Simulation summary

At the r2SCAN level, AlAsPTl (Pmm2, No. 25) shows a lowest zone-center optical phonon frequency (negative if imaginary) of 63.72 1/cm.

According to SevenNet-0 (machine-learned potential), O₆PtSr₄ (R-3c, No. 167) (-2% axial strain in the [1-100] direction) has a volume per atom of 15.2 Å3/atom. In experiments on unstrained O6PtSr4 (R-3c), the volume is 14.81 Å³/atom (diffraction).

According to LDA, Ge₇Si₅Sn₂ (Imm2, No. 44) (43% unlike-species pairs, Imm2 ordering) (remark: doubtful: it includes the strain energy of another functional's geometry) has an energy relative to the Imm2 ordering with 29% unlike pairs of 0.394 meV per atom.

At the RPBE level, FeMnO₆Ti₂ (R3, No. 146) (remark: not the ground state) shows a total magnetic moment per atom of 0.90 μB per atom.

At the r²SCAN+rVV10 level, Hf₂O₁₀Ti₃ (R-3m, No. 166) shows a volume per atom of 9.7 Å3/atom.

According to SCAN, Ga5P3Sb2 (R3m) has a ΔE_f of -0.25 eV per atom.

At the PBEsol level, CoFe₄Ni₂Pd (Amm2, No. 38) ((001) plane strained biaxially by +4.5%) shows a longest Fe–neighbour distance in the first coordination sphere of 2.753 Å and an ε_zz (z normal to the (001) plane) of -3.486 %.

According to MACE-MPA-0 (machine-learned potential), O₆Pb₂TiZr (Pmm2, No. 25) (remark: doubtful: it relaxed to a cell whose proportions differ from the given one's by over 8%) has a volume per atom of 14.7 Å3/atom.

At the MACE-MPA-0 (machine-learned potential) level, CaSi (Fm-3m, No. 225) shows an E − E(Cmcm) of 736.9 meV per atom.

At the LDA level, C₃Ge₂Si₅ (P3m1, No. 156) shows a density of states within about 0.2 eV of the Fermi energy of 0.222 states/eV per atom.

At the PET-MAD-S 1.6 (machine-learned potential) level, HfN₂Zr (P4/mmm, No. 123) (-3% biaxial strain parallel to (001), zero out-of-plane strain) (remark: without LO-TO splitting) shows a highest Γ-point phonon frequency of 573 1/cm.

At the r2SCAN level, FeP (P6₃/mmc, No. 194) shows a density of states within about 0.2 eV of the Fermi energy of 0.808 states/eV per atom and an average Fermi velocity of 3.437 10⁵ m/s.